Simulation summary

We ran PBEsol on a (100)-oriented surface of FrLiPo [P4/nmm] (12.9 Å thick film) and found that its surface energy per unit area is 0.3 J/m2.
When a (100)-oriented surface of Ag2Al [P4/nmm] (7.1 Å thick film) is calculated with PBEsol, the workfunction is 4.0 eV.
When a Ti-on-Sc substitution in Mg2ScTaO6 [R3] (sublattice concentration 1/4) is calculated with PBEsol, the net μ_spin per cell is 1 μB and the maximum spin magnetic moment on a single atom is 0.570 μB.
We ran LDA on the (010) surface of MgCdZnTe3 [Imm2] (6.7 Å film) (remark: doubtful: it includes the strain energy of another functional's geometry) and found that its surface energy per unit area is 0.4 J/m2.
We ran SevenNet-l3i5 (machine-learned potential) on Sc5SnTe5 [C2/m] and found that its volume per atom is 28 Å³ per atom.
When a neutral Cu-on-Bi antisite (8-fold site) in CuTi2Bi3 [P-4m2] (24-atom cell, from the pure elements) is calculated with r²SCAN, the E_f is 1.4 eV.
We ran PET-OMat-S+D3(BJ) (machine-learned potential) on a (11-20)-oriented surface of ordered In0.25Ga0.5Al0.25P [P3m1] (7.8 Å thick film) and found that its surface energy per unit area is 0.9 J/m2.
When melilite-type Be2Nd2SiO7 is calculated with PBEsol, the volume per atom is 11 Å³ per atom. In the lab, it shows a volume of 11.31 Å³/atom (diffraction).
When an Ag-on-Ta substitution in TaAs [I41md] (sublattice concentration 1/18) is calculated with r²SCAN, the substitution energy is 3.5 eV.
When a Ga-on-In substitution (site 5 of 6) in In6PAs2Sb3 [P1] (sublattice concentration 1/12) is calculated with r²SCAN, the unit-cell parameter a is 4.426 Å, the cell length b is 7.690 Å, the c is 11.73 Å, the average nearest-neighbor distance at the 4-coordinate dopant site is 2.594 Å and the atomic volume change ΔΩ/Ω0 is -1.729 %.
When La2AsSb [R-3m] is calculated with MS-B86bl (remark: doubtful: the average over energy may be far from the value at the Fermi level itself, and can even change the other way), the electronic DOS in a window of about ±0.4 eV centered on the Fermi energy is 0.167 states/eV per atom.
We ran HSE06 on a (001)-oriented surface of cryolite-type Na3ScF6 (16.2 Å thick film) and found that its surface energy per unit area is 0.4 J/m2.